Simulation summary

ZrPd3 [I4/mmm, #139], (100) surface plane, 7.9 Å thick layer by r²SCAN+rVV10 → average DOS within approximately ±0.2 eV of the Fermi level 0.431 states/eV per atom
La2Ni [C2/m, #12], neutral O interstitial, 30 atoms per supercell by SG4 → average DOS within approximately ±0.4 eV of the Fermi level 1.121 states/eV per atom
K2B2Se7 [P-1, #2], neutral B vacancy defect, 44 atoms per supercell by DFT-PBEsol (remark: doubtful) → calculated maximum gap around the Fermi energy 0.601 eV
TaCo [Cmcm, #63], (110) surface plane, 4.2 Å thick layer by EAM (force field) → E_surf 2.11 J m-2
CuBC4N4 [P-43m], In substituting for B, 1 in 4 by DFT-r2SCAN → a 5.532 Å, mean dopant–neighbour distance over the 4 closest atoms 2.133 Å, volumetric strain based on volume per atom 8.423 %
ordered Ba0.5Sr0.25Ca0.25 [P4mm, #99] by DFT-r2SCAN → a 4.974 Å, length of lattice vector c 9.241 Å
Rh8Pt3 [C2/m, #12], Au on the Rh site (site 1 of 4), sublattice concentration 1/24 by HSE12s → average DOS within approximately ±0.4 eV of the Fermi level 1.033 states/eV per atom
GeGa2O4 [Ama2, #40], Sn on the Ga site, sublattice concentration 1/12 by PET-OMat-S (machine-learned potential) → substitution energy 2.17 eV
PbBiO2Cl [P21/m], As substituting for Bi, 1 in 8 by HISS → calculated maximum gap around the Fermi energy 3.447 eV, calculated HOMO-LUMO gap 3.447 eV; vs lab value: undoped PbBiO2Cl (alloy, I4/mmm): band gap 2.55 eV (optical absorption edge)
NiCuS4 [C2/c, #15], isolated sheet, 2L by DFT (LDA) (remark: doubtful: the average over energy may be far from the value at the Fermi level itself, and can even change the other way) → average DOS within approximately ±0.2 eV of the Fermi level 0.586 states/eV per atom
Ti2NbAl5 [I4/mmm, #139], (100) surface plane, 3.9 Å thick layer by HISS → average DOS within approximately ±0.2 eV of the Fermi level 0.739 states/eV per atom
MgHg2S3 [Imm2], (010) surface, 12.3 Å film by DFT-HSE06 → calculated min. direct gap 2.024 eV
Ta3W2N5 [Amm2, #38], neutral W vacancy defect (site 2 of 2), 50 atoms per supercell by vdW-DF-cx → average DOS within approximately ±0.4 eV of the Fermi level 0.241 states/eV per atom
Hf5MoRu4 [P4/mmm, #123], (101) surface plane, 12.6 Å thick layer by BEEF-vdW → work function Φ 3.93 eV
Sr3Mg4Au4 [Immm, #71], Pt on the Au site (9-fold site), sublattice concentration 1/12 by DFT (LDA) → average DOS within approximately ±0.4 eV of the Fermi level 0.467 states/eV per atom
LaSb [P4/mmm, #123], (110) surface plane, 11.7 Å thick layer by optB86b-vdW (remark: doubtful) → work function Φ 3.67 eV
Ni3Al [Pmmn] by EAM (force field) → V/N 12.1 Å³ per atom
Sc3GeTe2 [Fddd, #70] by SevenNet-l3i5 (machine-learned potential) → E_form -1.12 eV atom⁻¹
DyFeSi [P4/nmm, #129] by DFT-PBEsol → magnetization M 1.70 μB/atom; vs lab value: saturation moment per atom 1.73 μB (PbFCl type)
BaAgIn6 [P4/mmm, #123], Pt on the Ag site, sublattice concentration 1/4 by DFT-PBEsol → average DOS within approximately ±0.4 eV of the Fermi level 0.342 states/eV per atom
MoVTe4 [P-3m1, #164] by r²SCAN+rVV10 → largest on-site spin moment 1.240 μB
AgIn3 [P-6m2, #187], (11-20) surface plane, 8.1 Å thick layer by r²SCAN+D3(BJ) (remark: doubtful: the cells may differ in a second way, such as a distortion that only some of them made, so their differences needn't come from the stated change) → E_surf 0.52 J m-2
A15 V3Au [Pm-3n], Co substituting for Au, 1 in 8 by r²SCAN+rVV10 → substitution energy -0.23 eV
Ti2V10Cr3Mo [Pmmm, #47] by DFT-HSE06 → average DOS within approximately ±0.4 eV of the Fermi level 1.102 states/eV per atom, formation energy referenced to the I4/mmm phases of TiV5Mo2 and TiV5Cr2 2.620 meV per atom